First-principles data

Q: What does HSE give for palmierite-type Ba₃Nb₂O₈ (R3̄m, no. 166)?
A: The calculated E_g^dir is 6.22 eV and the calculated energy gap including spin-orbit interaction is 6.14 eV.

Q: What does r2SCAN+rVV10 give for orthorhombic La₂Ni₂Zn (Immm, no. 71)?
A: The magnetization M is 0.00 μ_B/atom.

Task: estimate the r²SCAN result for NiAs-type titanium monoantimonide (P6₃/mmc, no. 194).
Answer: bulk modulus B 94 GPa

Task: estimate the the study of a defect (r2SCAN, against HSE06's band edges) result for a P interstitial defect (Pᵢ) in cubic ordered In₀.₇₅Ga₁.₂₅O₃ (Ia3̄d, no. 230).
Answer: defect formation energy at mid-gap under the most favorable growth conditions -1.75 eV and energy to form the interstitial from its elemental reservoir at a mid-gap Fermi level -3.08 eV

Q: What does an optimally tuned hybrid with spin-orbit coupling give for monoclinic CsAgHfSe₃ (P2₁/m, no. 11)?
A: The calculated band gap is 1.72 eV.

Task: estimate the r2SCANh result for tetragonal platinum(II) sulfide.
Answer: heat of formation -0.62 eV atom⁻¹
Measurements on it find a formation enthalpy of -81.6 kJ/mol, or -0.423 eV/atom (cooperite).

Q: What does r2SCAN+rVV10 give for orthorhombic Sc₂ZrN₃ (Immm, no. 71)?
A: The elongation of the equilibrium crystal habit is 1.01, the Wulff shape flatness is 1.001, the mean surface energy of the equilibrium morphology is 1.73 J/m², the ΔE_f (5 nm particle) is -2.039 eV atom⁻¹ and the equilibrium crystal shape (ECS) sphericity Ψ is 0.81.

Task: estimate the r2SCAN+rVV10 result for monoclinic In₂TeSe₄ (C2/m, no. 12).
Answer: shear modulus μ 13 GPa and modulus of elasticity in tension 33 GPa

Task: estimate the r²SCAN result for triclinic Zr₂₇Ti₂₆GeC₅₄ (P1̄, no. 2).
Answer: density ρ 5.86 g/cm3, formation energy with respect to competing phases 103 meV per atom, cohesive energy (E_coh) 7.26 eV atom⁻¹ and electronic density of states at the Fermi level N(E_F) 0.13 per eV per atom

Q: What does r²SCAN give for monoclinic CoRu₃In (Cm, no. 8)?
A: The heat of formation is 0.25 eV atom⁻¹.

Task: estimate the HSE result for karrooite (MgTi2O5) (Cmcm).
Answer: calculated band gap 4.54 eV
In experiments on it, the band gap is 3.6 eV (298 K).

Task: estimate the r²SCAN result for monoclinic HfNb₆Mo₂ (C2/m, no. 12).
Answer: surface energy of the most stable facet and termination 2.05 J/m² and work function Φ for the most stable facet and termination 3.45 eV

Q: What does r²SCAN give for Sc2Cu17 (R-3m)?
A: The heat of formation is -0.07 eV atom⁻¹.

Task: estimate the r2SCAN+rVV10 result for tetragonal Na₂ZnCl₂F₂ (I4/mmm, no. 139).
Answer: cell volume per atom 16.5 Å^3/atom

Task: estimate the r²SCAN result for tetragonal La₆Fe₁₃Al (I4/mcm, no. 140).
Answer: lowest formation energy of an A_B + B_A antisite defect pair 0.93 eV

Task: estimate the r2SCAN+rVV10 result for orthorhombic SrLa₃Te₄ (Cmmm, no. 65).
Answer: magnetization M 0.00 μ_B/atom

Q: What does r²SCAN give for tetragonal ScAu₂ (I4/mmm, no. 139)?
A: The heat of formation is -0.87 eV atom⁻¹.
Measurements on it find a formation enthalpy of -250.2 kJ/mol (high-temperature direct synthesis calorimetry).

Task: estimate the r²SCAN result for the (110) surface of δ′-LiAl₃.
Answer: WF 3.96 eV

Task: estimate the r2SCANh result for cubic In₇Ga₂₄SiN₃₂ (P4̄3m, no. 215).
Answer: cell volume per atom 12.1 Å^3/atom

Task: estimate the r²SCAN result for Laves phase Ti₂Ni₃Si.
Answer: bulk modulus B 197 GPa

Task: estimate the r²SCAN result for Ce4Ni3Pt (Pmm2).
Answer: bulk modulus B 59 GPa

Task: estimate the vdW-DF3-opt2 result for Zr2BCl2 (R-3m).
Answer: energy barrier for interlayer sliding 1.22 meV/Å² and interlayer sliding barrier (at the harder gap if there are two) 1.22 meV/Å²

Q: What does optB86b-vdW give for monoclinic PbGe₂As₃ (C2/m, no. 12)?
A: The density ρ is 6.38 g/cm3, the formation energy with respect to competing phases is 114 meV per atom and the electronic density of states at the Fermi level N(E_F) is 0.16 per eV per atom.

Q: What does r²SCAN give for the (001) surface of tetragonal ZrIn₃ (I4/mmm, no. 139) (remark: on the ZrIn side of (001), N next to Zr, H to In and Zr)?
A: The r2SCAN activation energy for NH₃ dissociation from the gas phase is 0.44 eV, the ΔE‡_diss(NH₃*, r²SCAN) is 1.52 eV and the r²SCAN transition state energy for dissociative chemisorption of NH₃ is 0.444 eV.